{"formula": "Hf2NbTaSi4", "sg": "Pmmm", "case": "pressurized to 12 GPa", "xc": "PBE", "a-axis length [Å]": 3.660, "b [Å]": 4.537, "cell length c [Å]": 7.473, "volumetric mass density [g cm⁻³]": 9.944, "⟨d_NN⟩ [Å]": 2.598, "Nb-site bond length averaged over the 12 nearest neighbours [Å]": 2.801}
{"formula": "SrBaZr2O6", "sg": "P4/mmm", "xc": "PBEsol", "remark": "doubtful", "hole effective mass (harmonic mean over directions) [m_e]": 1.233}
{"formula": "GaTe", "case": "nanosheet, isotropic in-plane strain of +2.4%", "xc": "PBEsol", "ionisation energy [eV]": 5.26}
{"formula": "MnTe", "sg": "Cmc21", "xc": "r2SCAN", "hole effective mass (harmonic mean over directions) [m_e]": 0.972, "max. atomic spin moment m_s [Bohr magnetons]": 4.269, "experimental value": "MnTe (NiAs type, P63/mmc): ordered moment = 5 μB (for Mn); MnTe (hexagonal, P63/mmc): hole mass = 0.3 m_e (single crystal, 6e+18 carriers per cm³, 100 K, p-type, from thermopower and resistivity)"}
{"formula": "Ga2AlAs3", "sg": "Imm2", "xc": "PBEsol", "hole effective mass (harmonic mean over directions) [m_e]": 0.126}
{"formula": "Fe4Ni", "sg": "Fmmm", "xc": "EAM (force field)", "remark": "without LO-TO splitting", "highest Γ-point phonon frequency [1/cm]": 400}
{"formula": "Mg2PCl", "sg": "P3m1", "xc": "PBE+D3+SOC", "heat of formation [eV/atom]": -1.16}
{"formula": "ScInAlN3", "sg": "C2/m", "xc": "SevenNet-l3i5 (machine-learned potential)", "cell volume per atom [Å3/atom]": 11.2}
{"formula": "W7Co", "sg": "Cmmm", "xc": "r2SCAN", "heat of formation [eV/atom]": 0.11}
{"formula": "In2GeSiO7", "sg": "Cm", "xc": "PBEsol", "remark": "doubtful", "a-axis length [Å]": 6.520}
{"formula": "L12 Ni3Fe", "sg": "Pm-3m", "xc": "revPBE", "average DOS within approximately ±0.2 eV of the Fermi level [states/eV per atom]": 0.732, "spin polarization ratio near the Fermi energy [%]": -58.87, "max. atomic spin moment m_s [Bohr magnetons]": 2.921, "experimental value": "ordered moment = 2.99 μB (Cu3Au type, for Fe, ordered state)"}
{"formula": "VTaC2", "sg": "P4/mmm", "xc": "optB86b-vdW", "heat of formation [eV/atom]": -0.56}
{"formula": "ordered Hf0.5Zr0.5Cl4", "sg": "P2", "case": "+0.75% (001) biaxial strain", "xc": "PBE+D3(BJ)", "strain energy E_s [meV per atom]": 0.107, "average in-plane stress (tensile positive) [GPa]": 0.243}
{"formula": "Mn2PdZn", "sg": "P4/mmm", "case": "+1% (001) biaxial strain", "xc": "PET-OMat-S (machine-learned potential)", "strain energy E_s [meV per atom]": 0.917, "average in-plane stress (tensile positive) [GPa]": 1.004}
{"formula": "Tl4Ga4S3Se5", "sg": "P3m1", "case": "-2% (0001) biaxial strain", "xc": "PBE0", "computed minimum vertical band gap [eV]": 1.671}
{"formula": "Ba2CoWO6", "sg": "Fm-3m", "xc": "PBEsol", "average DOS within approximately ±0.2 eV of the Fermi level [states/eV per atom]": 0.463, "spin polarization ratio near the Fermi energy [%]": -99.93, "max. atomic spin moment m_s [Bohr magnetons]": 2.587, "experimental value": "ordered moment = 2 μB (cubic double perovskite, rock-salt ordered, powder, for Co, 2 K, neutron diffraction)"}
{"formula": "Sr3Mn2O5Br2", "sg": "I4/mmm", "xc": "MACE-MPA-0 (machine-learned potential)", "remark": "doubtful: it relaxed to a cell whose proportions differ from the given one's by over 8%", "lowest q = 0 optical phonon frequency ν_opt (minus sign if imaginary) [1/cm]": 41.17}
{"formula": "SnSi5C6", "sg": "Pm", "case": "ε_biax = +1.5% in the (001) plane, all other strains zero", "xc": "GFN1-xTB (tight binding)", "computed energy band gap [eV]": 1.75}
{"formula": "2H-InSe", "sg": "P6_3/mmc", "case": "pressurized to 2 GPa", "xc": "PBE+D4", "cell volume per atom [Å3/atom]": 28.0}
{"formula": "NbVN2", "sg": "Pmma", "case": "+0.5% (010) biaxial strain", "xc": "MACE-MPA-0 (machine-learned potential)", "strain energy E_s [meV per atom]": 0.744, "average in-plane stress (tensile positive) [GPa]": 2.420}
{"formula": "SrCaRuO4", "sg": "I4mm", "xc": "RPBE", "remark": "doubtful", "net spin moment [Bohr magnetons per atom]": 0.03}
{"formula": "MgZn2SeTe2", "sg": "Cm", "xc": "PBEsol", "remark": "without LO-TO splitting", "highest Γ-point phonon frequency [1/cm]": 299}
{"formula": "TaWTe4", "case": "nanosheet, isotropic in-plane strain of +2%", "xc": "LDA+SOC", "workfunction [eV]": 5.11}
{"formula": "Ti2Ni21C6", "sg": "Fm-3m", "xc": "PBE", "net spin moment [Bohr magnetons per atom]": 0.00}
{"formula": "TaNb3CN3", "sg": "R3m", "xc": "MACE-MPA-0 (machine-learned potential)", "remark": "without LO-TO splitting", "highest Γ-point phonon frequency [1/cm]": 565}
{"formula": "SnSi3C2Ge2", "sg": "P3m1", "xc": "rVV10", "a-axis length [Å]": 3.202, "cell length c [Å]": 15.06, "volumetric mass density [g cm⁻³]": 4.622, "⟨d_NN⟩ [Å]": 2.167}
{"formula": "FeCoO4", "case": "nanosheet", "xc": "PBEsol", "average DOS within approximately ±0.2 eV of the Fermi level [states/eV per atom]": 0.590, "spin polarization ratio near the Fermi energy [%]": -85.98, "max. atomic spin moment m_s [Bohr magnetons]": 1.883}
{"formula": "ordered Sn0.25Ge0.125Si0.625", "sg": "Pmm2", "xc": "PBEsol", "heat of formation [eV/atom]": 0.09}
{"formula": "GaPNSb", "sg": "P3m1", "case": "in the GaBNSb lattice", "xc": "PBEsol", "⟨d_NN⟩ [Å]": 1.972, "average distance from the P site to its first coordination shell [Å]": 1.716}
{"formula": "cubic Laves phase YAl2", "case": "+0.5% (001) biaxial strain", "xc": "PW91", "cell volume per atom [Å3/atom]": 20.5}
{"formula": "Bi8Te9", "sg": "R-3m", "xc": "PBE+D3(BJ)", "a-axis length [Å]": 4.411, "cell length c [Å]": 102.1, "volumetric mass density [g cm⁻³]": 8.166, "⟨d_NN⟩ [Å]": 3.101, "experimental value": "a = 4.425 Å (powder XRD)"}
{"formula": "KLaZr2O6", "sg": "Pmma", "xc": "HSE06@PBE", "computed minimum vertical band gap [eV]": 5.343}